Computed values

Q: What does r2SCAN+rVV10 give for MoZn$_{16}$Sn$_{15}$Sb$_{16}$As$_{16}$ (space group P1)?
A: The incompressibility is 57 GPa.

Experimentally, NbTe2 (C2/m) has a volume of 26.20 Å³/atom (diffraction).
Q: What does vdW-DF3-opt2 give for monoclinic NbTe2 (space group C2/m)?
A: The volume per atom is 26.0 Å³/atom.

Task: estimate the r²SCAN result for calcite-type GaBO$_{3}$.
Answer: density ρ 4.98 g/cc, energy relative to competing phases -28 meV atom⁻¹ and atomization energy per atom 5.85 eV per atom

Task: estimate the r2SCAN+D4 result for Th2GeI2 (space group R-3m).
Answer: incompressibility 26 GPa

Q: What does r2SCAN+rVV10 give for the (101) surface of La3BiO2 (space group I4/mmm)?
A: The workfunction is 2.89 eV.

Task: estimate the r²SCAN result for TaW$_{4}$Mo$_{4}$ (space group I4/mmm) (remark: +0.73 eV on another face).
Answer: E$_{ads}$(C) from r2SCAN 1.10 eV

Task: estimate the r²SCAN result for Li$_{3}$Cd$_{2}$SbO$_{6}$ (space group C2/m).
Answer: G 39 GPa and Young's modulus E 102 GPa

Q: What does r²SCAN give for the (111) facet of ordered Co$_{3}$Ge$_{0.5}$Si$_{0.5}$ (space group P4/mmm)?
A: The surface energy γ is 2.15 J m-2.